Computed values

| formula | symmetry | case | measured | method | remark | calculated bandgap [eV] |
|---|---|---|---|---|---|---|
| Ca2PbF6 | P-3m1 | (10-10) surface, 13.9 Å film | - | PBE0@PBE | - | 6.9 |
| VCr3B3C | Amm2 | (010) surface, 4.4 Å film | - | PBEsol | doubtful | 0.0 |
| lutetium tantalate | Pc | (010) surface, 5.0 Å film | - | revPBE | - | 4.1 |
| Cs2PbGeBr6 | I4/m | - | - | HSE06@PBE | - | 1.9 |
| In2GaP2As | Imm2 | - | - | HSE06@PBE | - | 1.3 |
| B3Sb2As | Imm2 | (100) surface, 5.4 Å film | - | optB86b-vdW | - | 0.0 |
| rock-salt scandium nitride | Fm-3m | (110) surface, 9.6 Å film | bulk ScN (Fm-3m): band gap = 0.9 eV | BLYP | - | 0.7 |
| Ga4AlIn3N8 | R-3m | - | - | PBE0@PBE | - | 2.1 |
| Ge2Sb2Se2Te2S | Cm | - | - | r2SCAN | doubtful | 0.0 |
| SrCu2S2 | I4/mmm | - | - | r²SCAN0 | - | 2.9 |
| Na3ClI2 | P-3m1 | (11-20) surface, 6.6 Å film | - | BLYP | - | 3.2 |
| FePdB2 | Pmn2_1 | - | - | PBE | doubtful: the gap is so narrow that the bands may be crossed or inverted | 0.1 |
| Janus SnSSe | P3m1 | - | SnSSe (alloy, P-3m1): band gap = 1.59 eV (nanostructure, diffuse reflectance) | HSE06@PBE | - | 1.6 |
| Ge2NBr | Pmn2_1 | - | - | rVV10 | - | 1.0 |
| InAlP2 | P3m1 | - | Al0.5In0.5P (alloy, F-43m): smallest direct gap = 2.69 eV (film, 5 K) | PBE+D3(BJ) | - | 1.5 |
| zirconium disulfide | P2_1/c | (001) surface, 15.6 Å film | ZrS2 (P-3m1): band gap = 1.68 eV (n-type) | HSE06@PBE | - | 1.9 |
| GaAlN2 | Cm | - | - | HSE06@PBE | - | 4.3 |
| Pb4Te3Se | - | sheet | - | PBE0@PBE | - | 2.0 |
| NbWS4 | Cm | ultrathin sheet, 2 layers | - | optB88-vdW | - | 0.0 |
| indium monosulfide | R3m | ultrathin sheet, 2 layers | bulk InS (orthorhombic, Pnnm): band gap = 2.11 eV (single crystal, 10 K, optical absorption) | HSE06@PBE | - | 2.1 |
| potassium tetraselenoantimonate | R3c | - | - | PBE0@PBE | - | 3.1 |
| BiSbI6 | P312 | ultrathin sheet, 3 layers | - | r²SCAN+D3(BJ) | - | 2.3 |
| K3NaTeSO8 | P3m1 | - | - | HSE03 | - | 4.1 |
| zinc-blende gallium nitride | F-43m | (110) surface, 11.1 Å film | bulk GaN (zincblende, F-43m): band gap = 3.23 eV (direct, modulated photoreflectance) | HSE06@PBE | - | 2.8 |